Computed values

r²SCAN gives KNb2S4 (P-6m2, hexagonal) a highest magnetic moment on any atom of 0.14 Bohr magnetons, a magnetisation μ_0M of 0.00 T, an absolute DOS spin polarization at E_F of 43 % and an energetic preference for ferromagnetism over the lowest-lying alternative ordering of 5 meV per magnetic atom.
RPBE against the same mixture gives Sr2Al2O5 (Ima2, orthorhombic) (compare: mixture) an energy above the competing-phase mixture (RPBE) of 104 meV atom⁻¹.
r2SCAN ΔSCF with a full core hole predicts that the sulfur-bridged silicon dimer terminated by NC– (left) and –F (right) at a strain of +1.5% has a N 1s chemical shift of -1.23 eV and a right-atom Si 2p core level shift of 1.28 eV.
r²SCAN predicts that a (101) slab of HfZr2 (C2/m, monoclinic) has a surface energy γ of 1.90 J m-2.
r²SCAN gives SrNi12B6 (R-3m, rhombohedral) an average volume per atom of 10.1 Å3/atom. In the lab, SrNi12B6 (R-3m) shows a volume of 10.42 Å³/atom (diffraction).
r²SCAN gives ScAlO3 (P63/mmc, hexagonal) a crystallographic density D_x of 3.85 g/cm³, an energy relative to the most stable decomposition products of 23 meV atom⁻¹ and a cohesive energy E_c of 6.79 eV/atom. When ScAlO3 (perovskite, Pnma) is measured, the density is 4.28 g/cm³.
vdW-DF3-opt2 gives NeAs4XeO6 (Cm, monoclinic) a crystallographic density D_x of 3.74 g/cm³ and an energy relative to the most stable decomposition products of 13 meV atom⁻¹.
r²SCAN gives ScIr6P4 (P-6, hexagonal) a crystallographic density D_x of 13.74 g/cm³, an energy relative to the most stable decomposition products of 90 meV atom⁻¹, a cohesive energy E_c of 6.15 eV/atom and a D(E_F) of 0.39 per eV per atom.
HSE gives ZnGa2ZrN4 (P3m1, trigonal) a computed E_gap of 2.93 eV.
Our DFT code (PBEsol) gives Si: the Si(001) surface with 3 F added, structure b0271a a total energy change from the initial state of -1.41 eV.
r2SCAN+D4 predicts that a (0001) slab of ZrNCl (R-3m, rhombohedral) has an ionization potential (IP) of 6.88 eV.
Our DFT code (PBEsol) gives MgO: MgO with 2 B, 1 C and 1 O added, and 2 Mg removed, in charge state +1, structure 4b6a49 a total energy change from the initial state of -0.66 eV.
Quantum ESPRESSO (PBE, equivalent core) gives a −1% strained surface of HCC–Si–CH2–Si–OH dimers an O 1s chemical shift of -0.20 eV and a ΔE_B(Si 2p) of the left atom of 0.98 eV.
Our DFT code (PBEsol) predicts that GaAs: GaAs with 1 Te added and 3 As removed, in charge state −1, structure ff48ef has a total energy change from the initial state of -1.14 eV.
r²SCAN predicts that BaLaAl4 (P6/mmm, hexagonal) has an average volume per atom of 28.6 Å3/atom.
VASP (PBEsol) predicts that Ga-doped (10^17.1 cm⁻³) GeSi with x_Si = 50% and a growth temperature of 475 °C has a log10 of the hole concentration in cm⁻³ of 18.16 and a dopant supersaturation of -0.648 eV.
r2SCAN+rVV10 predicts that a (001) slab of HfGeS4 (C2/m, monoclinic) has a surface energy γ of 0.13 J m-2.
RPBE predicts that a (101) slab of MgNiSn (Pnma, orthorhombic) has a hydrogen adsorption energy calculated with the RPBE functional of -0.36 eV, a CH3 adsorption energy using the revised PBE functional of Hammer, Hansen and Nørskov of 0.75 eV and an energy of adsorption of H minus that of CH3 using the Hammer–Hansen–Nørskov revised PBE (RPBE) functional of -1.11 eV.
r²SCAN gives FeRu3Si4 (P4/mmm, tetragonal) a ΔH_f of -0.53 eV/atom.
r²SCAN predicts that Ca2NBr (R-3m, rhombohedral) has an average volume per atom of 20.4 Å3/atom.
GGA-PBEsol predicts that Al2In2PAs3 grown anion-first on Al3InAs2Sb2 that is strained by −2% has a strain magnitude in the barrier of 1.09 %.
r²SCAN predicts that a (001) slab of Rb3W2Mo4As6 (I4/mmm, tetragonal) has a surface energy γ of 0.34 J m-2.
GGA-PBE gives BaTaN2 (P4/nmm, tetragonal) a crystallographic density D_x of 8.28 g/cm³, an energy relative to the most stable decomposition products of 132 meV atom⁻¹, a cohesive energy E_c of 6.12 eV/atom and a D(E_F) of 0.60 per eV per atom.
r2SCAN+rVV10 gives the (201) surface of CaThIr (Pnma) an electron work function of 2.87 eV.
HSE predicts that Nd2ZnTiO6 (P21/c, monoclinic) has a B (HSE06) of 175 GPa, a shear modulus calculated with the HSE06 hybrid functional of 76 GPa and a modulus of elasticity (HSE06) of 200 GPa.
an estimate of Eu²⁺'s light (r2SCAN+U ΔSCF and a learned potential's force constants, scaled to measurement) gives Sr3PO4N (Fmm2, orthorhombic) an estimated photon energy of the 5d–4f luminescence of divalent europium of 1.99 eV.
GGA-PBEsol predicts that AlP grown cation-first on SiGe that is strained by −2% has a strain magnitude in the barrier of 0.486 %.
r²SCAN gives a (001) slab of ThPt2 (I4/mmm, tetragonal) a surface energy γ of 1.15 J m-2.
r²SCAN predicts that NaLi2Au (Fm-3m, cubic) has a total magnetic moment per atom of 0.00 Bohr magnetons per atom.
VASP (PBEsol with hybrid band edges) predicts that a crystal of ZnTe grown at anion share 0.5 and a temperature of 600 °C, with arsenic doping of 10^16.9 per cm³ (remark: in holes, at the solubility limit) has a log₁₀ of the upper limit on doping in cm⁻³ of 17.93.
HSE predicts that LaDy3V4O16 (P-4m2) (remark: 4f levels left out) has a computed E_gap of 4.48 eV.
r2SCAN+rVV10 predicts that NbO2Br (Cmcm, orthorhombic) has an average volume per atom of 17.1 Å3/atom.